GdYCu2O2S2 (P4mm); r2SCAN + SOC; Gd orbital moment for magnetization along the c axis 0.017 Bohr magnetons; local orbital moment on Gd for spin quantisation along the a axis 0.016 Bohr magnetons
SrPt4Sn (F-43m, cubic); r2SCAN; main component V_zz of the EFG tensor at Pt -28.4 ×10²¹ V/m²; EFG asymmetry parameter η at the Pt site 0.00
Na2CN2 (C2/m), at 300 K; r2SCAN; κ_ph ∥ a 7.1 W m⁻¹ K⁻¹; lattice thermal conductivity along the b axis 7.1 W m⁻¹ K⁻¹; κ_L along c 5.4 W m⁻¹ K⁻¹
HgHI (C2, monoclinic); r2SCAN+rVV10; main component V_zz of the EFG tensor at Hg -31.8 ×10²¹ V/m²; EFG asymmetry parameter η at the Hg site 0.45; absolute value of the nuclear quadrupole coupling constant of mercury 298 MHz; highest Hg NQR frequency 154 MHz
K2NiF4-type strontium orthotitanate, on the r2SCAN structure; G0W0@HSE06; computed band-gap energy 4.15 eV [experimental value: band gap = 3.5 eV (powder, UV-Vis against BaSO4)]
MnO(SO4) (C2/c, monoclinic); r2SCAN + SOC; magnetic anisotropy constant K 0.059 MJ/m³; MCA energy 0.028 meV per magnetic atom
K2Cr3As3 (Amm2, orthorhombic); r2SCAN; Curie–Weiss temperature -353 K
MnAlTe4 (P2/m); r2SCAN+rVV10; C15 -0.9 GPa
HAsTeO5 (P21/c, monoclinic); r2SCAN+rVV10; root-mean-square displacement of H along one axis at 0 K 0.127 Å; root-mean-square displacement of As along one axis at 0 K 0.038 Å; root-mean-square displacement of Te along one axis at 0 K 0.035 Å; root-mean-square displacement of O along one axis at 0 K 0.064 Å
K2Zn2Si8O19 (C2), at 300 K; r2SCAN; percentage of the inverse lifetime of heat-carrying phonons due to four-phonon collisions 12; off-diagonal contribution to lattice thermal conductivity in percent 44
Mn4Nb2O9 (P-3c1, trigonal); r2SCAN; antiferromagnetic ordering temperature 137 K; magnetic ordering temperature in the mean-field approximation 215 K; Curie–Weiss temperature -282 K; total magnon bandwidth W_mag 25 meV; maximum magnon velocity v_max 8.2 km s⁻¹; slowest magnon speed 5.0 km s⁻¹ [experimental value: Néel temperature = 110 K (corundum type), Curie-Weiss temperature = -250 K (magnetic susceptibility)]
calcium metaborate (CaB2O4) (Pbcn, orthorhombic), at 300 K; r2SCAN; median phonon mean free path for heat conduction 6.4 nm; median relaxation time of heat-carrying phonons 1.4 ps
C15H13N5O (P-1, triclinic); r2SCAN+rVV10; ⟨q_Bader⟩(H) 0.11 e
Cu2AuCl6 (C2/c, monoclinic); r2SCAN+U+rVV10; absolute value of the nuclear quadrupole coupling constant of gold 39.4 MHz; highest Au NQR frequency 19.9 MHz
Cu5Au2Al2 (C2/m, monoclinic); r2SCAN; main component V_zz of the EFG tensor at Au -11.1 ×10²¹ V/m²; EFG asymmetry parameter η at the Au site 0.32; absolute value of the nuclear quadrupole coupling constant of gold 147 MHz; highest Au NQR frequency 74.7 MHz
magnesium sulfide (MgS) (R3m, rhombohedral), conduction electrons; HSE06 + SOC; Seebeck coefficient (1e+18 cm⁻³ doping, 300 K) -325 uV/K; Seebeck coefficient (1e+19 cm⁻³ doping, 300 K) -145 uV/K
platinum disulfide (PtS2) (R-3m, rhombohedral), N substituting for S; HSE06; acceptor level (0/1-) above E_v 1.60 eV; acceptor level (0/1-) below E_c 0.47 eV
delafossite cuprous ferrite (R-3m, rhombohedral); HSEsol; volume per atom 11.1 Å³/atom [experimental value: volume = 11.41 Å³/atom (diffraction)]
GaAl2VO6 (R3); r2SCAN + SOC; magnetic anisotropy constant K -0.19 MJ/m³; MCA energy -0.11 meV per magnetic atom
C15H19AuClN3O (P-1, triclinic); r2SCAN+rVV10; main component V_zz of the EFG tensor at Au -65.7 ×10²¹ V/m²; EFG asymmetry parameter η at the Au site 0.01; absolute value of the nuclear quadrupole coupling constant of gold 869 MHz; highest Au NQR frequency 435 MHz
BaSr2Bi2 (P-3m1, trigonal), hole carriers; r2SCAN + SOC (remark: The undoped crystal's own electrons and holes change the coefficient by 10 μV/K or more up to 10¹⁸ per cm³ at 900 K, and the second set's often at heavier doping and lower temperature too. Those values hang on the gap, and on giving electrons and holes the same relaxation time. r2SCAN usually makes a gap too narrow. HSE06 gives these bands a gap of 1.01 eV); peak relaxation-time-normalized power factor at 300 K 7.6 ×10¹⁰ W/(m K² s)
In0.0625Al0.5625Ga0.375As/In0.4375Al0.25Ga0.3125P on GaAs(001); HSE06 + SOC; CBO (In0.4375Al0.25Ga0.3125P relative to In0.0625Al0.5625Ga0.375As) -0.014 eV
Cr2CoIr (Pmm2); r2SCAN; absolute value of the nuclear quadrupole coupling constant of iridium 185 MHz; highest Ir NQR frequency 104 MHz
Er5Si3/GaN(0001) Schottky contact; r2SCAN; interfacial energy -0.01 J/m²